ordered InP0.5As0.5 (11-20) surface in R3m, film 8.5 angstroms in thickness by r²SCAN+D4 → conduction band minimum below the vacuum level 3.88 eV
Cu2AgTaS2Te2 in P2 by DFT-PBE → formation energy per atom -0.44 eV per atom
ordered Hf0.5Ti0.5O2 (100) surface in I-4m2, film 7.7 angstroms in thickness by DFT-PBE (remark: doubtful: it includes the strain energy of another functional's geometry) → surface energy per unit area 0.63 J m-2
ordered Ga0.6Al0.4As0.2Sb0.8 (100) surface in Imm2, film 8.6 angstroms in thickness by DFT-r2SCAN → average nearest-neighbor distance 2.588 Å, film thickness (nucleus to nucleus) 7.443 Å, smallest interatomic separation 2.428 Å
VMn in Pm-3m by DFT (LDA) → unit-cell parameter a 2.812 Å [measured: a = 2.9 Å (diffraction)]
beta-quartz germanium(IV) oxide by r²SCAN+D3(BJ) → formation energy per atom -1.72 eV per atom [measured: GeO2 (phase not stated): formation enthalpy -538 kJ/mol (298 K)]
HfNiSi2 in Pmn21, (100) surface, 7.7 Å film by DFT-PBE (remark: doubtful: it includes the strain energy of another functional's geometry) → surface energy per unit area 1.32 J m-2
Hf2SnPtS8 in P2/m, substitutional As impurity at the S site (site 1 of 4), with 12.5% arsenic by PBE+D3(BJ) → calculated HOMO-LUMO energy gap ΔE_HL 0.000 eV
MnP-type cobalt monophosphide (001) surface, film 13.7 angstroms in thickness by DFT-PBEsol → average nearest-neighbor distance 2.176 Å, film thickness (nucleus to nucleus) 12.78 Å, smallest interatomic separation 2.143 Å
Hf2TiS6 in C2/m, 2D sheet, 1L by r²SCAN+D3(BJ) → energy of cleavage 0.35 J m-2
Cu2Al3 in C2/m, (010) surface, 8.7 Å film by DFT-r2SCAN (remark: doubtful: it includes the strain energy of another functional's geometry) → surface energy per unit area 1.15 J m-2
ordered Mg0.25Cd0.75O in Amm2, substitutional Ag impurity at the Mg site, 1/4 substitution by DFT-r2SCAN → net μ_spin per cell 1 μB, highest spin moment of any atom 0.333 μB
CsPbBr2Cl in P4/mmm by DFT-PBE → crystallographic density D_x 4.298 g/cm³, average nearest-neighbor distance 3.175 Å, unit-cell parameter a 6.019 Å, lattice parameter c 5.710 Å, mean bond length at the Br site for 2-fold coordination 3.009 Å, mean bond length at the Cl site for 2-fold coordination 2.855 Å
titanium orthosilicate (TiSiO4) in P2, substitutional In impurity at the Ti site (site 2 of 2), 1/6 substitution by MACE-MPA-0 (machine-learned potential) → substitution energy E_sub 6.46 eV
TaNbMoCo9 in R3m by DFT-PBEsol → electronic density of states near the Fermi level (within about 0.4 eV) 0.987 states/eV per atom, alloy formation enthalpy from the R3m parent compounds Ta2MoCo9 and Nb2MoCo9 0.199 meV per atom
ordered Ti3Al0.25In0.75N in Im-3m by DFT-PBE → unit-cell parameter a 8.367 Å
SrCaSbI (110) surface in P4/mmm, film 6.6 angstroms in thickness by HSE06+D4 → conduction band minimum below the vacuum level 2.77 eV
AlNO4 (100) surface in I-4, film 9.2 angstroms in thickness by DFT-PBE → calculated minimum direct energy gap 2.763 eV
Sc5InN6 in Cmmm, substitutional Mn impurity at the Sc site (site 1 of 3), 1/10 substitution by DFT-PBE → substitution energy E_sub 3.95 eV
3R-moly disulfide by HSE06@PBE → calculated band gap E_g 1.23 eV
Ti3Cr3S (010) surface in Cm, film 11.4 angstroms in thickness by PET-OMat-S (machine-learned potential) → surface energy per unit area 1.18 J m-2
ordered Al0.625In0.375P0.375As0.25Sb0.375 in Pm by PET-OMAD-S (machine-learned potential) → bulk modulus B 59 GPa
ZrMoS4 in P-6m2 by r²SCAN+rVV10 (remark: doubtful: the average over energy may be far from the value at the Fermi level itself, and can even change the other way) → electronic density of states near the Fermi level (within about 0.4 eV) 0.158 states/eV per atom
TaNbN (100) surface in P4/nmm, film 4.7 angstroms in thickness by DFT-PBE → electronic density of states near the Fermi level (within about 0.2 eV) 0.802 states/eV per atom